Ga1 In1 Se1 Te1 (#46) (biaxially strained by -0.75% in the (001) plane) was studied in DFT-r2SCAN, where its strain-induced change in total energy equals 0.659 meV per atom and its average in-plane stress (σxx + σyy)/2 (tensile > 0) equals -0.443 GPa.
Within DFT (LDA), As2 Ga2 In3 P3 (#44) is found to have an E_form of -0.2 eV/atom.
Cd2 S3 Zn1 (#156) (using the Cd₂ZnSe₃ cell parameters) was studied in Stillinger-Weber (force field), where its G_Hill equals 35.77 GPa, its Hill Young's modulus EH equals 86.24 GPa, its elastic constant C11 equals 103.1 GPa, its elastic constant C12 equals 26.21 GPa, its elastic constant C13 equals 20.36 GPa and its elastic constant C33 equals 99.63 GPa.
Within SCAN, TiNbVN3 (Imm2) (remark: doubtful: it includes the strain energy of another functional's geometry) is found to have an E_form of -1.4 eV/atom.
N8 Si1 Ti5 (#166) (P = 10 GPa) was studied in DFT-PBEsol, where its average volume per atom equals 10 Å³/atom.
Within DFT-r2SCAN, Hf1 O4 V1 (#65) (P = 8 GPa) is found to have a magnetic moment of 0.2 μB/atom.
Within DFT-PBEsol, Pt2GeSi (Pmn21) (+1.5% uniaxial strain along [010]) is found to have an average volume per atom of 16 Å³/atom.
Within AM05, Pd (P = 7.5 GPa) is found to have an average volume per atom of 14 Å³/atom. As measured, Pd (Fm-3m) at ambient pressure has a volume of 14.71 Å³/atom (diffraction).
Al2 Lu1 O6 Yb1 (#164) was studied in DFT-PBEsol, where its average volume per atom equals 11 Å³/atom.
Hf1 Se4 Zr1 (#164) (biaxially strained by +2% in the (0001) plane) was studied in PBE+D3(BJ), where its εzz (z normal to the (0001) plane) equals -0.816 %.
Within DFT-PBEsol, O8 Si1 Sn1 Ti2 (#47) is found to have a vt (polycrystal) of 4.722 km/s and an elastic Debye temperature θD of 721.3 K.
A sheet of GeS (+2.4% uniaxial strain in its plane, at right angles to a shortest lattice vector) was studied in DFT-PBEsol, where its ionization potential equals 4.7 eV.
SrCaTa2O6 (Amm2) was studied in DFT-PBEsol, where its electronic density of states near the Fermi level (within about 0.2 eV) equals 0.248 states/eV per atom.
C1 Mn1 O4 Pb1 (#62) was studied in PBE+U, where its magnetic moment equals 0.0 μB/atom.
Within DFT-HSE06, Si1 Sn1 (#186) is found to have a computed bandgap of 0.8 eV.
Within GW (G0W0@PBE), N1 Sc1 (#194) (biaxially strained by +0.75% in the (0001) plane) is found to have a computed bandgap of 1.6 eV. When unstrained N1 Sc1 (Fm-3m) is measured, the band gap is 0.9 eV.
Mo4 Si10 V1 (#139) (P = 7.5 GPa) was studied in revTPSS, where its average volume per atom equals 13 Å³/atom.
MoPdSi (F-43m) was studied in DFT-PBE, where its electronic density of states near the Fermi level (within about 0.2 eV) equals 0.748 states/eV per atom, its Fermi velocity averaged over the Fermi surface equals 1.934 10⁵ m/s, its spin polarisation of the electronic states near the Fermi level equals 52.20 %, its elastic constant C11 equals 148.1 GPa, its elastic constant C12 equals 159.9 GPa and its elastic constant C44 equals 16.05 GPa.
Within RPBE, Nb1 O8 Ta1 V2 (#44) (non-spin-polarized) is found to have an electronic density of states near the Fermi level (within about 0.4 eV) of 0.565 states/eV per atom.
Al2 S1 Se1 (#187) was studied in SevenNet-0+D3(BJ) (machine-learned potential), where its bulk elastic modulus equals 20 GPa.
PtMoSe4 (P3m1) was studied in GFN1-xTB (tight binding) (remark: doubtful: it relaxed to a cell whose proportions differ from the given one's by over 8%), where its average volume per atom equals 19 Å³/atom.
Within DFT-PBEsol, Ta2MoVC4 (R-3m) (+1.5% biaxial strain in the (0001) plane) is found to have an εzz (z normal to the (0001) plane) of -1.066 %.
Al1 Ga4 N5 (#160) (shear strain of +1.12% between the [11̄00] and [0001] directions) was studied in DFT-PBEsol, where its orientationally averaged effective hole mass (harmonic average) equals 0.450 m0, its strain-induced change in total energy equals 0.407 meV per atom and its shear stress σs equals 1.040 GPa.
Nb3 P4 Ta1 (#1) (C2 ordering) was studied in DFT-r2SCAN, where its lattice constant a equals 4.715 angstrom, its cell parameter along the b axis equals 4.715 angstrom, its c equals 6.183 angstrom, its theoretical density equals 7.626 g/cm^3 and its average nearest-neighbor distance ⟨dNN⟩ equals 2.534 angstrom.